Simulation summary

## InTe-II
DFT-PBEsol results
volume: 29.2 Å³ per atom
experimental value: volume = 29.22 Å³/atom (diffraction)